First-principles data

crystal, symmetry, case, method, remark, result, measured
3C-SiC, "F-43m, cubic", +3% [111] uniaxial strain, HSE06, -, calculated direct band gap 5.504 eV, "unstrained SiC (3C, F-43m): smallest direct gap = 6.0 eV (298 K)"
AgPt, "P4/mmm, tetragonal", -, PET-OMAD-S (machine-learned potential), doubtful: the cell and its end members may not have kept one structure, ΔE_mix vs. Fm-3m Pt and Fm-3m Ag 67.57 meV/atom, -
CaO, -, -, LDA, -, me* 0.55 m₀, "CaO (phase not stated): electron mass = 0.5 m_e (700 K, Hall mobility)"
ZnSe, -, "(110) biaxial strain, ε = +3%", WC, -, V/N 23.2 Å³/atom, unstrained ZnSe (F-43m): volume = 22.76 Å³/atom (diffraction)